Formula & Symmetry & System & Method & Remark & Result & lab value \\
\hline
Ba₂SiTe₄ & P2₁/m, no. 11 & - & r2SCAN+rVV10 & - & net magnetization 0.00 μB/atom & - \\
YGaTeO6 & P-31c & neutral O vacancy & r²SCAN & - & vacancy-induced Δμ_tot 0.00 μB & - \\
CaFe2O4-type SrY₂O₄ & - & - & r²SCAN & - & average volume per atom 14.6 Å^3/atom & volume = 14.58 Å³/atom (diffraction) \\
Zr₃Ge & I-4, no. 82 & - & r²SCAN & - & shear modulus of elasticity 58 GPa; elastic modulus 148 GPa & - \\
Mg₂PtCu₃ & R-3m, no. 166 & (11-26) surface & r²SCAN & - & γ_surf 1.59 J/m^2 & - \\
Sr2CuIn3 & Cm & - & r2SCAN+rVV10 & - & shear modulus of elasticity 25 GPa; elastic modulus 64 GPa & - \\
Mg₃Al₁₄O₂₄ & Cm, no. 8 & - & DD-RSH-CAM & - & calculated DD-RSH-CAM Eg(min. direct) − Eg(fundamental) 0.15 eV & - \\
CdTeO₄ & P2/c, no. 13 & - & HSE & - & average volume per atom 12.8 Å^3/atom & - \\
KAlMo₂O₈ & P-3m1, no. 164 & - & r2SCAN+rVV10 & - & enthalpy of formation -2.46 eV per atom & - \\
BaSr₄Ca₁₁O₁₆ & I4/mmm, no. 139 & - & r2SCAN0 & - & density 4.10 g/cm³; decomposition energy (negative if stable) 61 meV atom⁻¹ & - \\
Ba₂Mg₇ & R-3m, no. 166 & (10-10) surface & r²SCAN & - & γ_surf 0.60 J/m^2 & - \\
Ba₃HfTa₄O₁₅ & P4/mbm, no. 127 & (100) surface, against: InP & HSE06, as a correction to r2SCAN+rVV10 & a learned potential puts a cut that couldn't be used 0.41 J/m² lower & HSE06-calculated ionization energy (IE) 6.90 eV; electron affinity χ calculated with HSE06 3.10 eV & - \\